DFT results

formula	case	theory	result	experiment
wurtzite-derived zinc silicon nitride	+1.5% uniaxial strain parallel to [010]	PBE+D3(BJ)	electron band mass 0.34 m0	-
bcc gold	-	r2SCAN	average volume per atom 17.7 Å³ per atom	Au (Fm-3m): volume 16.96 Å³/atom (diffraction)